{"formula": "PdPt₃Si₈", "sg": "C2/m, monoclinic", "xc": "GGA-PBEsol", "average volume per atom [Å3/atom]": 15.7}
{"formula": "SrY₂O₄", "sg": "Cmcm, orthorhombic", "expt.": "SrY2O4 (Pnma): volume 14.58 Å³/atom (diffraction)", "xc": "SevenNet-0 (machine-learned potential)", "average volume per atom [Å3/atom]": 15.3}